Simulation summary

Calculations on NbVSe₄ [No. 65] (+1% biaxial strain in the (001) plane) with DFT-PBEsol yield a magnetic moment of 0.09 μB per atom.

With DFT-PBEsol, we obtain for a 2D form of As₂S₃ (+1% uniaxial strain in its plane, at right angles to a shortest lattice vector) an E_strained − E_unstrained of 0.072 meV atom⁻¹ and an in-plane uniaxial stress (+ tensile, − compressive) of 0.062 N/m.

With PBE0, we obtain for zinc blende CuCl (started as R3m) a calculated bandgap of 2.40 eV. Measurements on it find a band gap of 3.4 eV (sphalerite, 4.2 K, direct).

Calculations on ZnCdSe₂ [No. 156] with HSE06@PBE yield a calculated Eg (direct) of 1.643 eV. When ZnCdSe2 (alloy, F-43m) is measured, the band gap is 2.1 eV (experimental value quoted from Adachi's 2009 compilation).

With DFT-PBE, we obtain for Zr2VSe3Te3 [P3m1] (remark: doubtful: it includes the strain energy of another functional's geometry) a formation energy from the elements of -0.87 eV per atom.

With DFT-PBEsol, we obtain for high tridymite (SiO₂) (+1.6% uniaxial strain along [0001]) an E_strained − E_unstrained of 2.681 meV atom⁻¹ and an applied uniaxial stress (σ > 0 for tension) of 3.279 GPa.

Calculations on NbTiSi₂ [No. 47] (-1.5% uniaxial strain along [010]) with DFT (LDA) yield a longest center-to-vertex distance in the Nb coordination polyhedron of 2.886 Å and a strain averaged over the two transverse directions of 0.629 %.

With DFT-PBE, we obtain for NbCr₃Li₂O₈ [No. 166] (remark: not the ground state) a CBM effective mass of 0.93 m_e.

With DFT-PBEsol, we obtain for ZrAl₂SrO₆ [No. 44] a density of 5.309 g cm⁻³, an average nearest-neighbor distance ⟨dNN⟩ of 1.955 Å, a unit cell dimension a of 5.301 Å, a b lattice parameter of 7.422 Å, a unit-cell edge length c of 5.227 Å and an avg. NN distance at the Sr site (12 neighbors) of 2.666 Å.

Calculations on SnNiZr half-Heusler (-2% biaxial strain in the (001) plane) with PET-MAD-S 1.6 (machine-learned potential) yield a min. optical phonon freq. at Γ (imag. as negative) of 189.1 1/cm.

Calculations on In₂NiS₄ thiospinel with DFT-PBEsol (remark: not the ground state) yield a magnetic moment of 0.20 μB per atom.

With DFT-PBEsol, we obtain for Ga₂In₂SeTe₃ [No. 25] (+4.5% shear strain between [001] and [100]) a calculated bandgap of 0.00 eV.

With DFT-PBE, we obtain for a 2D form of VTe₂ (+2.25% uniaxial strain in its plane, at right angles to a shortest lattice vector) a magnetic moment of 0.33 μB per atom.

Calculations on TiAsCl [No. 156] (+1% biaxial strain in the (0001) plane) with GW (G0W0@PBE) yield a calculated Eg (direct) of 1.441 eV.

Calculations on CuSe [P4/nmm] (+1.6% uniaxial strain along [110]) with r2SCAN+rVV10 (remark: without LO-TO splitting) yield a highest Γ-point phonon frequency of 238 1/cm. Measurements on unstrained CuSe (hexagonal CuSe, P63/mmc) find a highest zone-centre phonon of 262 cm⁻¹ (powder, micro-Raman spectroscopy).

With rev-vdW-DF2, we obtain for Ge₂InGaTe₅ [No. 156] a DOS near EF (about ±0.2 eV) of 0.351 states/eV per atom.

Calculations on YbMn₂SbBi [No. 156] (+1.6% uniaxial strain along [0001]) with DFT-PBEsol (remark: 4f moments left out) yield a magnetic moment of 0.00 μB per atom.

With DFT-PBE, we obtain for beta-AlGaO₃ a unit cell dimension a of 12.27 Å, a b lattice parameter of 3.023 Å, a unit-cell edge length c of 5.761 Å, a density of 4.622 g cm⁻³, an average nearest-neighbor distance ⟨dNN⟩ of 1.820 Å and a lattice angle β of the conventional cell of 103.4 deg.

With GW (G0W0@LDA), we obtain for rock salt NaI (+1.2% biaxial strain in the (001) plane) a calculated bandgap of 5.62 eV. Measurements on unstrained NaI (Fm-3m) find a band gap of 5.9 eV.

With DFT-PBE, we obtain for MgLu4Ni [F-43m] a largest single-site spin moment (m_max) of 0.000 μ_B.

Calculations on GaInSc₂O₆ [No. 8] (+1.5% uniaxial strain along [010], other dimensions held) with MACE-MPA-0 (machine-learned potential) yield an E_strained − E_unstrained of 1.737 meV atom⁻¹ and an applied uniaxial stress (σ > 0 for tension) of 2.954 GPa.

Calculations on Co2Pd2Fe [R3m] with PET-OMat-S (machine-learned potential) yield an isotropic shear modulus μ (Hill approximation) of 27.34 GPa, a Young's modulus E in the Hill approximation of 77.95 GPa, a C11 of 272.8 GPa, a C12 of 125.5 GPa, a C13 of 119.7 GPa and a C33 of 296.8 GPa.

With DFT-PBEsol, we obtain for SrMnTiSe4 [Imma] (-1.5% biaxial strain in the (001) plane) a volume of 24.6 Å^3/atom.

Calculations on Ga₄Mn [No. 229] with DFT-PBEsol yield a volume of 17.0 Å^3/atom.